| Formula | Space group | System | Method | Remark | Result | lab value |
|---|---|---|---|---|---|---|
| CdHgSSe | #160 | +2.4% uniaxial strain along [0001], other dimensions held | Stillinger-Weber (force field) | - | lowest optical phonon at the zone centre (negative if imaginary) 64.11 cm⁻¹ | - |
| Mn₂FePtPd₄ | #25 | - | DFT-PBEsol | not the ground state | formation energy -0.14 eV per atom | - |
| Ti3Pt3Ge2Si | P3m1 | +0.5% biaxial strain in the (0001) plane | PET-OMat-S (machine-learned potential) | - | energy relative to the unstrained cell 0.799 meV/atom; mean in-plane stress, positive in tension 1.437 GPa | - |
| Ru₄GeSi₃ | #146 | - | DFT-PBEsol | - | lowest optical phonon at the zone centre (negative if imaginary) 147.8 cm⁻¹ | - |
| Mn₂ZnS₃ | #71 | - | HSEsol | not the ground state | net magnetic moment 1.67 μB per atom | - |
| BaCaPd₂Si₂ | #25 | - | PET-MAD-S 1.6 (machine-learned potential) | without LO-TO splitting | highest zone-center phonon frequency 347 cm⁻¹ | - |
| Cu₂InAlO₄ | #164 | - | MACE-MPA-0 (machine-learned potential) | - | shear modulus (Hill average) 42.74 GPa; Young's modulus (Hill average) 115.6 GPa; elastic constant C11 172.8 GPa; elastic constant C12 81.50 GPa; elastic constant C13 87.94 GPa; elastic constant C33 378.5 GPa | - |
| Pr₃Ni₁₃B₂ | #191 | - | DFT-PBE | - | volume 13.3 Å³ per atom | - |
| B2 ErZn | #221 | - | DFT-PBE | - | net magnetic moment 1.19 μB per atom | - |
| BiSe₂ (bismuth diselenide) | #194 | - | SCAN | doubtful: it includes the strain energy of another functional's geometry | formation energy 0.06 eV per atom | - |
| B₃P₂N | #36 | - | GFN1-xTB (tight binding) | doubtful | mean electron effective mass 1.02 electron masses | - |
| trigonal selenium | - | - | DFT-PBEsol | doubtful: it relaxed to a cell whose proportions differ from the given one's by over 8% | bulk modulus 29 GPa | bulk modulus = 8.3 GPa (298 K) |
| TiCoSi | #189 | -3.6% biaxial strain in the (11-20) plane | revPBE | - | density of states within about 0.2 eV of the Fermi level 0.842 states/eV per atom | - |
| CoCu | #166 | - | DFT-PBE | - | formation energy 0.14 eV per atom | - |
| brookite TiO2 | Pbca | -4.5% biaxial strain in the (001) plane | DFT-PBE | - | volume 10.5 Å³ per atom | unstrained TiO2 (Pbca): volume = 10.72 Å³/atom (diffraction) |
| Mn3Ge | Pm-3m | - | DFT-PBEsol | - | formation energy -0.07 eV per atom | - |
| half-Heusler LuNiBi | #216 | - | PBE0 | - | computed band gap 0.89 eV | - |
| TaMoS₃Se | #156 | +0.8% biaxial strain in the (0001) plane | rev-vdW-DF2 | - | volume 19.5 Å³ per atom | - |
| B₄N₃P | #44 | - | PET-OMAD-S+D3(BJ) (machine-learned potential) | without LO-TO splitting | highest zone-center phonon frequency 1504 cm⁻¹ | - |
| GaAlN2 | R-3m | +2% biaxial strain in the (0001) plane | DFT-PBEsol | - | volume 9.2 Å³ per atom | - |
| MnFe₂Co | #71 | - | DFT-r2SCAN | - | computed band gap 0.00 eV | - |
| GeSi7 | P-4m2 | -1% biaxial strain in the (001) plane | DFT-PBE | - | hole mass (harmonic mean over directions) 0.199 m_e; energy relative to the unstrained cell 2.167 meV/atom; mean in-plane stress, positive in tension -1.671 GPa | - |
| SnSi4Ge5 | Cm | -1.5% uniaxial strain along [010] | DFT-PBEsol | - | longest distance from Sn to its first shell of neighbours 2.621 Å | - |
| TaWMo2P4 | Pmm2 | - | DFT-PBE | - | density of states within about 0.2 eV of the Fermi level 0.447 states/eV per atom | - |